Computed values

Calculations on rock-salt ScN [Fm-3m] (+3% biaxial strain in the (001) plane, other dimensions held) with PBE (remark: without LO-TO splitting) yield a highest zone-center phonon frequency of 286 cm⁻¹. Experimentally, ScN (Fm-3m) has a highest zone-centre phonon of 340.7 cm⁻¹ (film, spectroscopic ellipsometry).

With r2SCAN+D3(BJ)-ATM, we obtain for α-MgCl2 (remark: without LO-TO splitting) a highest zone-center phonon frequency of 351 cm⁻¹.

Calculations on BiSbO4 [Cmmm] (+0.8% biaxial strain in the (001) plane) with PBEsol (remark: without LO-TO splitting) yield a highest zone-center phonon frequency of 675 cm⁻¹. Measurements on unstrained BiSbO4 (C2/c) find a highest zone-centre phonon of 783 cm⁻¹ (powder, Raman).

Calculations on ZrHfI8 [P2] with SevenNet-0+D3(BJ) (machine-learned potential) (remark: without LO-TO splitting) yield a highest zone-center phonon frequency of 169 cm⁻¹.

Calculations on SiGe [R-3m] ((0001) plane strained biaxially by +0.5%) with Tersoff (force field) (remark: without LO-TO splitting) yield a highest zone-center phonon frequency of 500 cm⁻¹. As measured, Si0.5Ge0.5 (diamond-type random alloy, Fd-3m) has a highest zone-centre phonon of 490 cm⁻¹ (film, 300 K, Raman scattering).

Calculations on SnC7 [P-43m] with r²SCAN (remark: without LO-TO splitting) yield a highest zone-center phonon frequency of 1195 cm⁻¹.

Calculations on AlInO3 [P63/mmc] (-1% uniaxial strain parallel to [0001]) with PBEsol (remark: without LO-TO splitting) yield a highest zone-center phonon frequency of 778 cm⁻¹.

With Stillinger-Weber (force field), we obtain for Zn2HgCd2S5 [Cm] (remark: without LO-TO splitting) a highest zone-center phonon frequency of 450 cm⁻¹.

Calculations on rutile RuO2 with MACE-MPA-0 (machine-learned potential) (remark: without LO-TO splitting) yield a highest zone-center phonon frequency of 572 cm⁻¹. When it is measured, the highest zone-centre phonon is 716 cm⁻¹ (rutile, single crystal, B2g, highest of Raman-active modes only, Raman scattering).

With PET-MAD-S 1.6 (machine-learned potential), we obtain for V3ZrSi4 [Pm] (remark: without LO-TO splitting) a highest zone-center phonon frequency of 486 cm⁻¹.

With PBE, we obtain for cubic SrTiO3 [Pm-3m] (on the lattice of CaTiO3) (remark: without LO-TO splitting) a highest zone-center phonon frequency of 554 cm⁻¹. In experiments on unstrained SrTiO3 (cubic perovskite, Pm-3m), the highest zone-centre phonon is 546 cm⁻¹ (earlier experimental reports).

Calculations on AlNO4 [P3121] with MACE-MPA-0+D3(BJ) (machine-learned potential) (remark: without LO-TO splitting) yield a highest zone-center phonon frequency of 986 cm⁻¹.